{"formula": "LiBiO2", "sg": "P2_1/m", "xc": "r²SCAN+rVV10", "volume per atom [Å^3/atom]": 14, "measured": "LiBiO2 (Ibam): volume = 14.51 Å³/atom (diffraction)"}
{"formula": "MgB2C2", "sg": "Cmce", "xc": "HSE06 hybrid DFT", "volume per atom [Å^3/atom]": 9}
{"formula": "Tl2SnAs2Se6", "sg": "P-3", "xc": "rev-vdW-DF2", "volume per atom [Å^3/atom]": 29}
{"formula": "PbHgMo2S4", "sg": "P-3m1", "xc": "r2SCAN meta-GGA", "volume per atom [Å^3/atom]": 22}
{"formula": "BaCdBiAs", "sg": "I4/mmm", "xc": "r²SCAN+rVV10", "volume per atom [Å^3/atom]": 30}
{"formula": "Th5IrTe4", "sg": "C2/m", "xc": "r²SCAN+rVV10", "volume per atom [Å^3/atom]": 31}
{"formula": "NaBP2O7", "sg": "Pcca", "xc": "r²SCAN+rVV10", "volume per atom [Å^3/atom]": 14}
{"formula": "SrNiP", "sg": "P63/mmc", "xc": "r2SCAN meta-GGA", "volume per atom [Å^3/atom]": 20}
{"formula": "ScRu2In", "sg": "Fm-3m", "xc": "r2SCAN meta-GGA", "volume per atom [Å^3/atom]": 16}
{"formula": "Zr3InC", "sg": "Pm-3m", "xc": "DFT (PBEsol)", "volume per atom [Å^3/atom]": 19}
{"formula": "Sr2GaNbO6", "sg": "R-3m", "xc": "r²SCAN+rVV10", "volume per atom [Å^3/atom]": 12}
{"formula": "CuCoS4", "sg": "P2_1/c", "xc": "r2SCAN meta-GGA", "volume per atom [Å^3/atom]": 15}